Computed values

GGA-PBE gives Y$_2$HgSe$_4$ (P3m1) (under an applied pressure of 1.5 GPa) an atomic volume of 33.3 Å³/atom.
MACE-MPA-0 (machine-learned potential) predicts that BeZn$_2$Se$_3$ (Immm) has an atomic volume of 17.7 Å³/atom.
PW91 predicts that Cd3Hg2Zn2Te7 (R3m) (+0.75% biaxial strain in the (0001) plane) has an atomic volume of 34.0 Å³/atom.
PET-OMat-S+D3(BJ) (machine-learned potential) predicts that ordered In$_{0.75}$Ga$_{0.25}$Se (P3m1) has an atomic volume of 28.2 Å³/atom.
r²SCAN predicts that silver orthoborate (R32) (-2.4% [0001] uniaxial strain) has an atomic volume of 13.2 Å³/atom. Experiment gives unstrained Ag3BO3 (R32) a volume of 13.59 Å³/atom (diffraction).
GGA-PBEsol predicts that SrCaPb2Se6 (I-42m) has an atomic volume of 30.2 Å³/atom.
PET-MAD-S 1.6 (machine-learned potential) gives Pt$_4$Pd$_2$Si$_3$ (Amm2) an atomic volume of 14.5 Å³/atom.
GGA-PBE predicts that Hf$_2$ZrCN$_2$ (Imm2) has an atomic volume of 12.1 Å³/atom.
GGA-PBE gives WV$_5$N$_6$ (C2/m) an atomic volume of 9.0 Å³/atom.
MACE-MPA-0 (machine-learned potential) predicts that AlTaO4 (C2/m) has an atomic volume of 12.2 Å³/atom. When AlTaO4 (C2/m) is measured, the volume is 11.73 Å³/atom (diffraction).
DFT-LDA predicts that wurtzite magnesium sulfide (P6$_3$mc) has an atomic volume of 22.4 Å³/atom. Experiment gives MgS (Fm-3m) a volume of 17.61 Å³/atom (diffraction).
r²SCAN predicts that CaSn$_2$O$_5$ (Cmcm) has an atomic volume of 14.3 Å³/atom.
GGA-PBE predicts that Mg2ZnO3 (C2/m) (+1.5% biaxial strain in the (001) plane) has an atomic volume of 10.0 Å³/atom.
GGA-PBEsol gives Mg$_2$GeSiN$_4$ (I$\bar{4}$) an atomic volume of 11.2 Å³/atom.
BKS (force field) gives α-cristobalite SiO2 (P41212) an atomic volume of 13.2 Å³/atom. Measurements on SiO2 (P41212) find a volume of 14.35 Å³/atom (diffraction).
r²SCAN gives CaBiO$_3$ (P2$_1$/c) an atomic volume of 14.5 Å³/atom.
MACE-MPA-0 (machine-learned potential) predicts that Ti$_2$PtPdSi$_4$ (Pm) (under an applied pressure of 7.5 GPa) has an atomic volume of 13.9 Å³/atom.
DFT-LDA predicts that titanium disulfide (P$\bar{3}$m1) (biaxial ε$_∥$ = -3%, (0001) plane) has an atomic volume of 16.5 Å³/atom. In the lab, unstrained TiS2 (P-3m1) shows a volume of 19.14 Å³/atom (diffraction).
CHGNet 0.3.0 (machine-learned potential) gives ordered Sn$_{0.125}$Si$_{0.875}$ (R3) an atomic volume of 20.3 Å³/atom.
GGA-PBEsol predicts that Hf$_2$VN$_3$ (P2$_1$/m) (ferromagnetic (010) sheets with alternating magnetization) has an atomic volume of 10.5 Å³/atom.
GGA-PBEsol gives 3C-silicon carbide (under an applied pressure of 10 GPa) an atomic volume of 9.9 Å³/atom. In experiments on SiC (F-43m) at ambient pressure, the volume is 10.35 Å³/atom (diffraction).
CHGNet 0.3.0 (machine-learned potential) gives ScInO$_3$ (P6$_3$/mmc) an atomic volume of 13.2 Å³/atom.
GGA-PBE predicts that Cd$_4$SSe$_2$Te (P3m1) has an atomic volume of 30.1 Å³/atom.
rev-vdW-DF2 predicts that HfPtS$_4$ (P2/m) has an atomic volume of 20.3 Å³/atom.
GGA-PBEsol predicts that BAl2As2Sb (Cm) has an atomic volume of 21.8 Å³/atom.
optB88-vdW predicts that spinel CdY2S4 (Fd-3m) has an atomic volume of 25.6 Å³/atom.
revPBE+D3(BJ) predicts that MgAgAuSn (F$\bar{4}$3m) has an atomic volume of 18.6 Å³/atom.
GGA-PBEsol gives Ga2NAs (P3m1) (+1.2% biaxial strain in the (0001) plane) an atomic volume of 16.9 Å³/atom.
DFT-LDA gives zinc-blende gallium phosphide (biaxial ε$_∥$ = -2%, (110) plane) an atomic volume of 19.2 Å³/atom. In the lab, unstrained GaP (F-43m) shows a volume of 20.24 Å³/atom (diffraction).
SevenNet-l3i5 (machine-learned potential) predicts that ordered Si$_{0.25}$Ge$_{0.75}$O$_2$ (C2) has an atomic volume of 15.6 Å³/atom.
rVV10 gives Co$_2$NiIn (I4/mmm) (biaxial ε$_∥$ = +1.2%, (001) plane) an atomic volume of 13.5 Å³/atom.
PBE+D3(BJ) gives HfZrTi$_2$O$_8$ (Pmm2) an atomic volume of 10.5 Å³/atom.